Simulation summary

In experiments on SiC (3C, F-43m), the formation enthalpy is -62.7 kJ/mol, or -0.325 eV/atom (298 K). According to DFT-PBE, wurtzite SiC (initially wurtzite) (remark: doubtful: it includes the strain energy of another functional's geometry) has a formation energy from the elements of -0.23 eV atom⁻¹.

At the HSE06@PBE level, ordered Hf₀.₅Zr₀.₅O₂ in I4₁/a (+2.4% uniaxial deformation along [001]) shows a computed VBM–CBM gap of 6.37 eV.

Experimentally, CeVO3 (Pm-3m) has a volume of 11.86 Å³/atom (diffraction). At the DFT-PBEsol level, CeVO3 in Pm-3m shows an average volume per atom of 11.1 Å³/atom.

In the lab, GaAs0.75P0.25 (alloy, F-43m) shows a band gap of 1.72 eV (film, photoluminescence). At the DFT-PBEsol level, ordered GaAs₀.₇₅P₀.₂₅ in Cm (-3% equibiaxial strain in (001), other strain components zero) shows a computed Eg^dir of 0.741 eV.